Calculated properties

According to r2SCAN, LuZrO<sub>3</sub>F (P2<sub>1</sub>) has a high-frequency dielectric constant ε<sub>∞</sub> (r2SCAN) of 4.03.
According to r2SCAN, post-perovskite MgGeO3 (Cmcm) has a high-frequency dielectric constant ε<sub>∞</sub> (r2SCAN) of 3.65.
At the r2SCAN level, Ba<sub>3</sub>SbAs (Pnma) shows a high-frequency dielectric constant ε<sub>∞</sub> (r2SCAN) of 7.49.
According to r2SCAN, corundum-type Mg<sub>4</sub>Nb<sub>2</sub>O<sub>9</sub> has a high-frequency dielectric constant ε<sub>∞</sub> (r2SCAN) of 3.80.
According to r2SCAN, barium disulfide (I4/mcm) has a high-frequency dielectric constant ε<sub>∞</sub> (r2SCAN) of 5.03.
At the r2SCAN level, BiHg<sub>3</sub>SeS<sub>3</sub>Br (Pm) shows a high-frequency dielectric constant ε<sub>∞</sub> (r2SCAN) of 7.98.
At the r2SCAN level, B3 magnesium selenide shows a high-frequency dielectric constant ε<sub>∞</sub> (r2SCAN) of 4.24. In the lab, MgSe (rock salt, Fm-3m) shows an electronic permittivity of 5.9.
At the r2SCAN level, strontium carbonate (P6<sub>3</sub>/m) shows a high-frequency dielectric constant ε<sub>∞</sub> (r2SCAN) of 2.37.
According to r2SCAN, LiAlGeSe<sub>4</sub> (I-4) has a high-frequency dielectric constant ε<sub>∞</sub> (r2SCAN) of 5.44.
According to r2SCAN, lanthanum(III) fluoride (Fm-3m) has a high-frequency dielectric constant ε<sub>∞</sub> (r2SCAN) of 3.09.
According to r2SCAN, silver orthovanadate (R3c) has a high-frequency dielectric constant ε<sub>∞</sub> (r2SCAN) of 5.66.
According to r2SCAN, potassium monoxide (P6<sub>3</sub>/mmc) has a high-frequency dielectric constant ε<sub>∞</sub> (r2SCAN) of 3.09.
According to r2SCAN, yttrium(III) oxide (R-3c) has a high-frequency dielectric constant ε<sub>∞</sub> (r2SCAN) of 3.86. Experimentally, Y2O3 (Ia-3) has an electronic permittivity of 3.7 (square of refractive index).
At the r2SCAN level, ilmenite-type MgSnO3 (R-3) shows a high-frequency dielectric constant ε<sub>∞</sub> (r2SCAN) of 3.54.
At the r2SCAN level, germanium oxide (I4<sub>1</sub>/amd) shows a high-frequency dielectric constant ε<sub>∞</sub> (r2SCAN) of 3.71. Experiment gives GeO2 (P42/mnm) an electronic permittivity of 4.4 (along c).
According to r2SCAN, ZnAl2Se4 (I41/a) has a high-frequency dielectric constant ε<sub>∞</sub> (r2SCAN) of 4.30.
At the r2SCAN level, indium(I) tetraiodoindate(III) (Pnna) shows a high-frequency dielectric constant ε<sub>∞</sub> (r2SCAN) of 4.92.
According to r2SCAN, Y3O3TeCl (R3m) has a high-frequency dielectric constant ε<sub>∞</sub> (r2SCAN) of 4.85.
According to r2SCAN, indium orthovanadate (P2<sub>1</sub>/c) has a high-frequency dielectric constant ε<sub>∞</sub> (r2SCAN) of 5.78.
At the r2SCAN level, YbBeCl<sub>4</sub> (Pnna) shows a high-frequency dielectric constant ε<sub>∞</sub> (r2SCAN) of 3.20.
At the r2SCAN level, ZnGe<sub>2</sub>(NH<sub>3</sub>)<sub>2</sub>(CH<sub>3</sub>)<sub>2</sub>SeS<sub>3</sub> (P1) shows a high-frequency dielectric constant ε<sub>∞</sub> (r2SCAN) of 2.57.
At the r2SCAN level, Mg3MoN4 (Pmn21) shows a high-frequency dielectric constant ε<sub>∞</sub> (r2SCAN) of 4.88.
According to r2SCAN, niobyl phosphate (C222<sub>1</sub>) has a high-frequency dielectric constant ε<sub>∞</sub> (r2SCAN) of 4.29.
According to r2SCAN, SrHgSb2O7 (Imma) has a high-frequency dielectric constant ε<sub>∞</sub> (r2SCAN) of 4.17.